## Be$_{3}$La$_{2}$AsP$_{3}$ (space group P$\bar{6}$m2, hexagonal)
GGA-PBEsol results
calculated energy gap: 0.00 eV

## Al$_{3}$BN$_{4}$ (space group P$\bar{4}$3m, cubic)
GW (G0W0 from PBE) results
calculated energy gap: 4.63 eV

## MnCoNi2 (space group Pmmm), (110) surface, 8.1 Å film
GGA-PBEsol results
remark: not the ground state
calculated energy gap: 0.00 eV

## RhLiPb$_{4}$ (space group I422, tetragonal)
GGA-PBEsol results
calculated energy gap: 0.00 eV

## CrSBr (chromium thiobromide) (space group Pmmn, orthorhombic)
HSE06 results
calculated energy gap: 1.73 eV
experiment: band gap = 1.54 eV (FeOCl-type layered, scanning tunnelling spectroscopy)

## Ga$_{3}$AsSb$_{2}$(11$\bar{2}$0) surface (space group P3m1, trigonal), 4.3 Å thick layer
GGA-PBE results
calculated energy gap: 1.08 eV

## Sb$_{2}$SeTe$_{2}$ (space group R3m, rhombohedral), isolated sheet, N = 2 layers
HSE06@PBE results
calculated energy gap: 0.60 eV
experiment: bulk Sb2SeTe2 (alloy, R-3m): band gap = 0.24 eV (300 K, infrared transmission)

## YScSi$_{2}$O$_{7}$ (space group C2, monoclinic)
RPBE results
calculated energy gap: 5.00 eV